Calculated properties

CuIr2Mg3 [#65], (100) facet, 6.4 Å thick layer by PET-MAD-S 1.6 (machine-learned potential) => surface energy 1.72 J/m2
Ca3MnNiO6 [R-3c], neutral Ni vacancy, 44-atom cell by r²SCAN (remark: not the ground state) => mean outward shift of the defect site's first shell of neighbours 0.125 Å, largest shift of a host atom 0.168 Å
GaMg2 [#194], (0001) facet, 14.4 Å thick layer by optB86b-vdW => computed band gap 0.00 eV
NiSiP2 [P3m1], (11-20) surface, 5.2 Å film by r2SCAN+rVV10 => work function 5.01 eV
HgGeS, slab cut parallel to the (11-20) plane, ~9 Å thick by GGA-PBEsol => ionization potential 4.88 eV
USb2O6 [C2/m] by r2SCAN+D3(BJ) => lattice constant a 13.57 Å, lattice constant b 3.978 Å, lattice constant c 5.090 Å, density 7.195 g/cm³, mean distance to the nearest neighbour 1.935 Å, β of the conventional cell 104.0 ° [observed: a = 13.49, b = 4.003, c = 5.142 Å (crystal structure determination, on the paper's own axes)]
Au2RhY [#139] by r²SCAN => density of states within about 0.2 eV of the Fermi level 0.294 states/eV per atom, mean Fermi velocity 5.111 10⁵ m/s
Ga4Rh3 [#166], Rh-site Ir (14-fold site), 1 of 12 replaced by r²SCAN => lattice constant a 4.207 Å, lattice constant c 20.31 Å, mean distance from the doped site to its 14 nearest neighbours 2.757 Å, change in volume per atom 0.150 %